1. cinnabar-type HgSe (P3221): DD-r²SCANH computed lowest direct bandgap 1.641 eV [expt.: HgSe (F-43m): band gap = 0.0 eV (zero-gap material)]
2. Lu3LaO6 (Pmn21), ε_biax = -1% in the (100) plane: r²SCAN length of lattice vector a 3.321 Å, b-axis length 5.906 Å, unit-cell edge length c 13.03 Å, volumetric mass density 9.877 g cm⁻³, mean nearest-neighbour distance 2.256 Å, shortest O–neighbor distance in the first coordination shell 2.165 Å
3. AlZnTi (Immm): GGA-PBEsol formation energy from the elements -0.33 eV/atom
4. orthorhombic perovskite MgTiO3 (Pnma): rigid-ion Morse (force field) average volume per atom 10.1 Å³ per atom [expt.: MgTiO3 (R-3): volume = 10.25 Å³/atom (diffraction)]
5. AlMnW (I4mm): HSE (remark: without LO-TO splitting) highest phonon wavenumber at q = 0 (without LO–TO splitting) 366 cm-1
6. PtTa (Pmma): PET-OMat-S (machine-learned potential) Hill shear modulus 90.49 GPa, E_VRH 240.3 GPa, ν_VRH 0.328, longitudinal sound speed in the polycrystalline material 4.323 km s⁻¹, polycrystalline shear wave velocity 2.187 km s⁻¹, Debye temperature ΘD from the average sound velocity 286.7 K
7. HgCaNaSb (F-43m): r²SCAN length of lattice vector a 7.570 Å, volumetric mass density 5.902 g cm⁻³, mean nearest-neighbour distance 3.278 Å
8. AgY2NaSe4 (P2/m), -3% strain along [010], no Poisson relaxation: HSE wavenumber of the lowest-lying optical phonon at the Brillouin zone centre (negative if imaginary) 16.64 cm-1
9. MgCdZnSe3 (R3m): GGA-PBEsol effective mass of electrons 0.11 m0
10. Cd4Au (I4/mmm): GGA-PBEsol average DOS within approximately ±0.2 eV of the Fermi level 0.281 states/eV per atom
11. CuSnGe (F-43m): MS0 formation energy from the elements 0.04 eV/atom
12. AlYTe2 (Pm): PET-MAD-S 1.6 (machine-learned potential) formation energy from the elements -1.09 eV/atom
13. γ′-Ni4N, ε_biax = -2.4% in the (001) plane: OFR2 average DOS within approximately ±0.2 eV of the Fermi level 1.513 states/eV per atom, near-EF spin polarization -39.52 %, largest single-site spin moment (m_max) 0.649 μB, E_strained − E_unstrained 17.34 meV/atom, average in-plane stress (σxx + σyy)/2 (tensile > 0) -12.37 GPa
14. SrO3 (Aea2), +4.5% [100]/[010] shear strain: MACE-MPA-0 (machine-learned potential) (remark: doubtful: it relaxed to a cell whose proportions differ from the given one's by over 8%) E_strained − E_unstrained 2.646 meV/atom, shear stress 1.268 GPa
15. AuCs2As (Cmcm), ε_biax = -0.75% in the (001) plane: PET-MAD-S 1.6 (machine-learned potential) E_strained − E_unstrained 0.516 meV/atom, average in-plane stress (σxx + σyy)/2 (tensile > 0) -0.290 GPa
16. ordered Hg0.25Zn0.75S0.25Te0.75 (P3m1), ε_biax = +2.4% in the (10-10) plane: Stillinger-Weber (force field) E_strained − E_unstrained 8.303 meV/atom, average in-plane stress (σxx + σyy)/2 (tensile > 0) 2.001 GPa
17. K3RbI4 (Cmmm): DFT-LDA (remark: doubtful: it includes the strain energy of another functional's geometry) formation energy from the elements -1.75 eV/atom
18. LiNbO3-type MgSiO3, pressurized to 1.5 GPa: r²SCAN wavenumber of the lowest-lying optical phonon at the Brillouin zone centre (negative if imaginary) 289.7 cm-1, mean κ_lat (T = 300 K) 22.46 W/(m K), in-plane (⊥ c) lattice thermal conductivity at room temperature 22.73 W/(m K), lattice thermal conductivity in the c direction at room temperature 21.94 W/(m K), orientation-averaged phonon thermal conductivity at room temperature for isotopically pure material 22.84 W/(m K) [expt.: MgSiO3 (enstatite, Pbca) at ambient pressure: thermal conductivity = 4.34 W/(m K) (293 K)]
19. VBa2O4 (I4/mmm), ε_biax = +3% in the (100) plane: vdW-DF2 average DOS within approximately ±0.2 eV of the Fermi level 0.471 states/eV per atom, near-EF spin polarization 96.17 %, largest single-site spin moment (m_max) 0.916 μB
20. ordered Ba0.25Sr0.5Ca0.25Te (P2/m): PET-OMAD-S+D3(BJ) (machine-learned potential) Hill shear modulus 22.83 GPa, E_VRH 57.35 GPa, ν_VRH 0.256, longitudinal sound speed in the polycrystalline material 3.669 km s⁻¹, polycrystalline shear wave velocity 2.101 km s⁻¹, Debye temperature ΘD from the average sound velocity 213.2 K
21. MgS (P42/mnm): DD-r²SCANH computed lowest direct bandgap 5.581 eV
22. AuCaH3 (R3m): r²SCAN formation energy from the elements -0.34 eV/atom
23. BeAg2TiSe4 (I-4), at 1 GPa: SevenNet-0 (machine-learned potential) wavenumber of the lowest-lying optical phonon at the Brillouin zone centre (negative if imaginary) 16.17 cm-1
24. Al2CuAgSe4 (I-4): vdW-DF2 bulk modulus B0 48 GPa
25. Ti2MgC (P63/mmc): r²SCAN-L average DOS within approximately ±0.2 eV of the Fermi level 0.742 states/eV per atom
26. chalcopyrite AlAgS2 (I-42d): GGA-PBEsol orientationally averaged electronic relative permittivity εr,∞ 6.105, long-wavelength refractive index n∞ averaged over polarisation directions 2.471, extraordinary minus ordinary refractive index -0.067 [expt.: refractive index = 2.3 (chalcopyrite)]
27. VTe2 (P-6m2), ε_biax = +2% in the (0001) plane: rev-vdW-DF2+U+SOC total magnetic moment per atom 0.45 μB per atom
28. ordered PtSe1.5Te0.5 (P3m1), pressurized to 0.5 GPa: r²SCAN+rVV10 average volume per atom 21.6 Å³ per atom
29. ordered K0.5Na0.5AgC2N2 (P2/m), pressurized to 4 GPa: GGA-PBEsol average volume per atom 15.4 Å³ per atom
30. ordered Ga0.8Al0.2P (Imm2): r²SCAN-L hole effective mass mh* harmonically averaged over directions 0.260 m0
31. Au4ScHfMg2Sr2 (C222): optPBE-vdW average volume per atom 24.8 Å³ per atom
32. BiPtEr (F-43m), ε_biax = -1% in the (001) plane: GGA-PBEsol total magnetic moment per atom 0.91 μB per atom